{"formula": "Zr3N2", "sg": "R-3c", "xc": "GGA-PBEsol", "ΔHf [eV/atom]": -1.61}
{"formula": "tantalum carbide (TaC)", "sg": "P6_3/mmc", "xc": "SCAN", "ΔHf [eV/atom]": -0.49, "experiment": "TaC (Fm-3m): formation enthalpy -34.3 kcal/mol (298 K)"}
{"formula": "Ge2Bi2Te5", "sg": "P1", "case": "P1 ordered phase, 61% dissimilar pairs", "xc": "HSE", "ΔHf [eV/atom]": -0.11, "experiment": "Ge2Bi2Te5 (P-3m1): formation enthalpy -210 kJ/mol (powder, 298 K, EMF of concentration cells)"}
{"formula": "Fe2Ni9Ge", "sg": "P4/mmm", "xc": "HSE", "ΔHf [eV/atom]": -0.26}
{"formula": "Cr4Mn2CAs", "sg": "P-3m1", "xc": "PET-OMat-S (machine-learned potential)", "ΔHf [eV/atom]": 0.15}
{"formula": "ordered Si0.5Sn0.5", "sg": "Pm-3m", "xc": "r²SCAN", "ΔHf [eV/atom]": 0.69}
{"formula": "ordered LaCd0.5Zn0.5AsO", "sg": "P-4m2", "xc": "MACE-MPA-0 (machine-learned potential)", "ΔHf [eV/atom]": -1.90}
{"formula": "Ag2HgGeSe2Te2", "sg": "P1", "xc": "PET-OMAD-S (machine-learned potential)", "ΔHf [eV/atom]": -0.06}
{"formula": "MnFe3Co2Pt4", "sg": "Pmm2", "xc": "optB86b-vdW", "remark": "doubtful: it includes the strain energy of another functional's geometry", "ΔHf [eV/atom]": -0.06}
{"formula": "NiTa2F12", "sg": "P-1", "xc": "MS-PBEl", "remark": "doubtful: it includes the strain energy of another functional's geometry", "ΔHf [eV/atom]": -2.81}
{"formula": "SbTeO", "sg": "I4/mmm", "xc": "HSE", "remark": "doubtful: it includes the strain energy of another functional's geometry", "ΔHf [eV/atom]": -0.45}
{"formula": "Al5SiTe4", "sg": "I4/m", "xc": "vdW-DF3-opt1", "remark": "doubtful: it includes the strain energy of another functional's geometry", "ΔHf [eV/atom]": -0.18}
{"formula": "HfPtIn", "sg": "P-62m", "xc": "r²SCAN", "remark": "doubtful: it includes the strain energy of another functional's geometry", "ΔHf [eV/atom]": -0.85}
{"formula": "Al2Co5Ni", "sg": "I4/mmm", "xc": "BEEF-vdW", "ΔHf [eV/atom]": -0.21}
{"formula": "Li2CdSiS2Se2", "sg": "Pm", "xc": "r²SCAN", "ΔHf [eV/atom]": -1.05}
{"formula": "ordered K1.5Rb1.5H2F", "sg": "C2", "xc": "HSE", "ΔHf [eV/atom]": -1.05}